CeBN2 (P-1): theory against experiment

### Volume
| source | value | notes |
|---|---|---|
| DFT (r2SCAN) | 12.26 Å³/atom | calculated |
| experiment | 12.31 Å³/atom | diffraction |